Computed values

| Compound | Symmetry | Theory | Atomic volume [A^3/atom] | experiment |
|---|---|---|---|---|
| PbAcTaO6 | P-31c | r²SCAN | 15.6 | - |
| PdTeO4 | Pbcn | r²SCAN | 12.0 | - |
| BaMn(PO4)2 | P-3 | r2SCAN+U | 12.7 | - |
| Ca5La | P4/mmm | r²SCAN | 42.6 | - |
| YbNiIn4 | Cmcm | r²SCAN | 21.9 | volume = 22.15 Å³/atom (diffraction) |
| Ba2TlPb | P2_1/m | r²SCAN | 41.9 | - |
| La2CuSiN | P2_1/m | r²SCAN | 21.1 | - |
| KSrReH9 | Pnma | r²SCAN | 10.8 | - |
| CoRuO4 | Pnc2 | r2SCAN+U | 10.2 | - |
| AgVO3·H2O | Pnma | r2SCAN+rVV10 | 11.7 | volume = 12.87 Å³/atom (diffraction) |
| C6H6CeNO8S | P-1 | r2SCAN+rVV10 | 10.4 | volume = 10.69 Å³/atom (293 K, diffraction) |
| Na3Er3ZrS8 | R-3m | r²SCAN | 23.2 | - |